## Ge1 Hf1 Ru2 (#123)
DFT-r2SCAN results
remark: without LO-TO splitting
ω_max(Γ): 237 cm⁻¹

## Al1 P4 Sb3 (#115)
PET-OMAD-S (machine-learned potential) results
remark: without LO-TO splitting
ω_max(Γ): 414 cm⁻¹

## V3Sb (Pm-3n), on the lattice of Nb3Sb
DFT-PBE results
remark: without LO-TO splitting
ω_max(Γ): 162 cm⁻¹

## F1 I1 Pb1 (#129)
PET-OMAD-S (machine-learned potential) results
remark: without LO-TO splitting
ω_max(Γ): 253 cm⁻¹

## HfZr2N3 (P-3m1)
PET-OMat-S (machine-learned potential) results
remark: without LO-TO splitting
ω_max(Γ): 509 cm⁻¹

## Pt2Si (I4/mmm)
RPBE results
remark: without LO-TO splitting
ω_max(Γ): 314 cm⁻¹

## Al2 As1 Ga1 Sb2 (#119)
DFT-PBEsol results
remark: without LO-TO splitting
ω_max(Γ): 344 cm⁻¹

## Al1 Cu2 Nb1 (#225)
PET-OMAD-S (machine-learned potential) results
remark: without LO-TO splitting
ω_max(Γ): 258 cm⁻¹

## 2H delafossite silver aluminium oxide
DFT-PBEsol results
remark: without LO-TO splitting
ω_max(Γ): 782 cm⁻¹
experiment: AgAlO2 (3-layer polytype, R-3m): highest zone-centre phonon 711 cm⁻¹ (powder, Raman)

## NiAs-type titanium monoarsenide
DFT (LDA) results
remark: without LO-TO splitting
ω_max(Γ): 291 cm⁻¹

## Au2 Pd1 Sn1 (#187)
DFT-PBEsol results
remark: without LO-TO splitting
ω_max(Γ): 172 cm⁻¹

## Al2 As1 Ga1 P2 (#119)
PET-MAD-S 1.6 (machine-learned potential) results
remark: without LO-TO splitting
ω_max(Γ): 444 cm⁻¹

## Ge1 Si2 Sn1 (#25)
rev-vdW-DF2 results
remark: without LO-TO splitting
ω_max(Γ): 431 cm⁻¹

## fluorite-type lanthanum dihydride
DFT (LDA) results
remark: without LO-TO splitting
ω_max(Γ): 981 cm⁻¹

## Al2 Cu1 Rh1 (#123)
MACE-MPA-0 (machine-learned potential) results
remark: without LO-TO splitting
ω_max(Γ): 333 cm⁻¹

## Nowotny–Juza lithium zinc nitride, +1.5% (111) biaxial strain
DFT-PBEsol results
remark: without LO-TO splitting
ω_max(Γ): 485 cm⁻¹